Simulation summary

compound & symmetry & system & method & remark & result & measured \\
\hline
Hf2ZrNi & P4/mmm & (110) surface, 6.7 Å film & HSE & - & theoretical E$_{gap}$ 0.00 eV & - \\
Zr$_{5}$C$_{4}$N & No. 71 & neutral Zr vacancy (V$_\text{Zr}$) (site 3 of 3), cell size N$_{atoms}$ = 30 & optB86b-vdW & - & density of states within about 0.4 eV of the Fermi energy 0.232 states/eV per atom & - \\
ZrSe$_{2}$ & No. 166 & 2D form, 1-layer-thick film & TASK & - & electron affinity 4.79 eV & ZrSe2 (P-3m1): electron affinity 5.02 eV ((001) face, photoemission threshold minus known band gap) \\
Ta$_{5}$Nb$_{2}$ & - & (101)-oriented film, parent-cubic {710} orientation, thickness of about 10 Å, with replacement of the outermost tantalum by tungsten & GGA-PBEsol & - & density of states within about 0.2 eV of the Fermi energy 1.061 states/eV per atom & - \\
Pt$_{2}$SnBi & No. 187 & (11$\bar{2}$0) slab, 10.6-Å-thick slab & HSE12s & - & theoretical E$_{gap}$ 0.00 eV & - \\
MoBr4 & C2/m & - & r2SCAN+rVV10 & - & unit-cell parameter a 12.20 Å; unit-cell parameter b 6.928 Å; cell length c 8.609 Å; crystal density 5.077 g/cm^3; average nearest-neighbour interatomic distance 2.505 Å; angle between the a and c axes of the conventional cell 131.7 deg & - \\
LaZrCu & No. 63 & - & PET-MAD-S 1.6 (machine-learned potential) & - & polycrystalline shear modulus in the Voigt-Reuss-Hill approximation 22.87 GPa; Young's modulus E in the Hill approximation 60.79 GPa; Poisson's ratio ν$_{H}$ in the Hill approximation 0.329; polycrystalline longitudinal sound velocity 3.580 km s⁻¹; polycrystalline transverse sound velocity 1.808 km s⁻¹; Debye temperature Θ$_{D}$ from the average sound velocity 211.5 K & - \\
ScAgTe2 & P-3m1 & (11-20) surface, 10.4 Å film & HISS+SOC & doubtful: it includes the strain energy of another functional's geometry & specific surface energy 0.49 J/m2 & - \\
MgSnP & No. 129 & (100) slab, 17.5-Å-thick slab & r2SCAN+SOC & - & density of states within about 0.2 eV of the Fermi energy 0.195 states/eV per atom & - \\
SnSbAs$_{2}$ & No. 160 & substitutional Bi impurity at the Sn site (Bi$_\text{Sn}$), dopant: Bi, 14.3% & rVV10 & - & density of states within about 0.4 eV of the Fermi energy 0.447 states/eV per atom & - \\
Cu3GeO4 & - & (010) film, about 11 Å thick (on the ordered crystal's own axes), with S for the outermost O & HSE12s & - & theoretical E$_{gap}$ 0.00 eV & - \\
In$_{2}$GaBAs$_{4}$ & No. 6 & substitutional Se impurity at the As site (Se$_\text{As}$) (site 7 of 8), 1 out of 16 & HSE & - & theoretical electronic gap between occupied and empty levels 0.000 eV & - \\
ZrIrCuAl & No. 216 & - & BEEF-vdW & - & density of states within about 0.4 eV of the Fermi energy 0.623 states/eV per atom & - \\
ThPt2B2C & I4/mmm & (100) surface, 5.7 Å film & SOGGA & - & work function 4.31 eV & - \\
SnBiSe$_{3}$ & No. 11 & - & r²SCAN & - & density of states within about 0.2 eV of the Fermi energy 0.372 states/eV per atom & - \\
HfZr$_{2}$Co & No. 36 & - & r²SCAN & - & volume per atom 19.6 Å³/atom & - \\
TaSi$_{2}$C$_{3}$ & No. 36 & - & HSE & - & density of states within about 0.4 eV of the Fermi energy 0.193 states/eV per atom & - \\
CuAgSn8 & C222 & - & LDA (VWN) & - & density of states within about 0.4 eV of the Fermi energy 0.458 states/eV per atom & - \\
YbAl$_{2}$Ge$_{2}$ & No. 164 & - & r²SCAN & doubtful & unit-cell parameter a 4.177 Å; cell length c 6.879 Å & a = 4.179, c = 7.069 Å (powder, X-ray diffraction) \\
NiCu$_{8}$Ga$_{6}$ & No. 148 & (10$\bar{1}$1) slab, 11.0-Å-thick slab & HSE & - & work function 4.51 eV & - \\
LaSF & No. 187 & substitutional Cl impurity at the F site (Cl$_\text{F}$), 1 out of 18 & MS1 & doubtful: it includes the strain energy of another functional's geometry & ΔE$_{sub}$ 3.92 eV & - \\
Ir$_{2}$AuZn$_{3}$ & No. 65 & neutral Zn on the Ir site (Zn$_\text{Ir}$), 24-atom supercell, elemental reference states & r2SCAN+SOC & doubtful: it includes the strain energy of another functional's geometry & formation energy 0.46 eV & - \\
CoPSe & No. 61 & (001) slab, 16.6-Å-thick slab & r2SCAN+rVV10 & - & VBM depth below vacuum 5.10 eV & - \\
Ga$_{6}$P$_{5}$Sb & No. 8 & - & GFN1-xTB (tight binding) & - & volume per atom 24.4 Å³/atom & - \\
Zr$_{10}$Si$_{7}$ & No. 162 & substitutional W impurity at the Zr site (W$_\text{Zr}$) (site 1 of 3), 1 out of 30 & HSE12s & - & density of states within about 0.4 eV of the Fermi energy 0.425 states/eV per atom & - \\
ordered BaHf$_{0.5}$Zr$_{0.5}$O$_{3}$ & No. 225 & neutral Hf interstitial (Hf$_\text{i}$), cell size N$_{atoms}$ = 40 & LDA & doubtful: the moment doesn't fit the electron count, so bands are partly filled on this k-mesh & cell spin magnetic moment 1.778 μ_B; maximum spin magnetic moment on a single atom 0.345 μ_B & - \\
Pt$_{4}$Cu$_{3}$ & No. 146 & neutral Pt on the Cu site (Pt$_\text{Cu}$), cell size N$_{atoms}$ = 28 & r²SCAN & - & mean outward NN displacement Δr around the defect 0.028 Å; maximum host-atom displacement Δr$_{max}$ 0.059 Å & - \\
HfSHBr & - & 2D form & TASK & doubtful & VBM depth below vacuum 7.07 eV & - \\
MgInGaTe$_{4}$ & No. 82 & neutral Ga on the In site (Ga$_\text{In}$), 35-atom supercell, elemental reference states & LDA & doubtful: it includes the strain energy of another functional's geometry & formation energy 0.17 eV & - \\
TiPd4Ni3Ge4 & P-42m & (001) surface, 6.4 Å film & GGA-PBEsol & - & net magnetic moment μ 0.00 μ_B/atom & - \\
ordered Ba$_{1.5}$Sr$_{0.5}$Si$_{3}$ & No. 38 & - & HSE & - & density of states within about 0.4 eV of the Fermi energy 0.373 states/eV per atom & - \\
CaSc$_{4}$Ga$_{5}$ & No. 123 & (101) slab, 9.9-Å-thick slab & HSE03 & - & density of states within about 0.2 eV of the Fermi energy 0.468 states/eV per atom & - \\